formula; symmetry; system; method; result; experimental value
PtCe; Cmcm; -; r²SCAN; "a 3.899 Å; cell parameter along the b axis 11.183 Å; length of lattice vector c 4.423 Å"; a = 3.884, b = 10.845, c = 4.516 Å (diffraction, on the paper's own axes)
2-MnP4; P-1; -; GGA-PBE; total magnetic moment per atom 0.00 μ_B/atom; -
Rb2Zn3Se4O12; P21/c; -; r²SCAN0; calculated direct gap Eg^dir 6.77 eV; -
rock-salt sodium iodide; -; -; r²SCAN0; calculated direct gap Eg^dir 5.83 eV; optical gap = 5.6 eV (lowest absorption peak)
hexagonal chromium monohydride; -; -; AM05; "a 2.643 Å; length of lattice vector c 4.294 Å"; a = 2.727 Å (hcp)
chlorargyrite (silver chloride); -; -; HSE06; formation energy per atom -0.60 eV/atom; formation enthalpy = -127.07 kJ/mol, or -0.65849 eV/atom (cerargyrite, 298 K)
rock-salt lanthanum monosulfide; -; -; LAK; bulk modulus B 78 GPa; bulk modulus = 83 GPa (fcc)
delta-dinickel silicide; -; -; rev-vdW-DF2; "orientation-averaged shear modulus G 61.0 GPa; effective isotropic Young modulus Y 166 GPa; effective isotropic Poisson ratio 0.359; c11 219 GPa; c12 155 GPa; c13 148 GPa"; Young's modulus = 160.88 GPa
zinc-blende ZnTe; -; -; RPBE; average volume per atom 30.8 Å3/atom; volume = 28.22 Å³/atom (diffraction)
Bi2Ca; Cmcm; -; MS2; average volume per atom 30.2 Å3/atom; volume = 30.82 Å³/atom (diffraction)
rock-salt AgBr; Fm-3m; -; r²SCAN0; average volume per atom 24.4 Å3/atom; volume = 24.07 Å³/atom (diffraction)
Bi2Ge3O9; P63/m; -; HSE06, corrected for spin-orbit coupling; calculated band gap 4.53 eV; -
cubic SrF2; Fm-3m; -; r²SCAN0; "orientation-averaged shear modulus G 37.4 GPa; effective isotropic Young modulus Y 96.6 GPa; effective isotropic Poisson ratio 0.291; c11 132 GPa; c12 49.4 GPa; c13 49.4 GPa"; shear modulus = 35 GPa (cubic, 293 K, polycrystal average from single-crystal data), Young's modulus = 89 GPa, Poisson's ratio = 0.29 (cubic, 293 K, polycrystal average from single-crystal data), C11 = 124 GPa, C12 = 43.05 GPa (fluorite, single crystal, 300 K, ultrasonic)
antifluorite magnesium plumbide; -; at the r2SCAN geometry; QSGW with the vertex; calculated direct gap Eg^dir 0.66 eV; -
AsSeI; P21/c; -; SCAN; "a 9.190 Å; cell parameter along the b axis 4.110 Å; length of lattice vector c 13.536 Å; β angle 132.22 deg"; -
PdMn; Pm-3m; -; revTPSS; formation energy per atom -0.34 eV/atom; -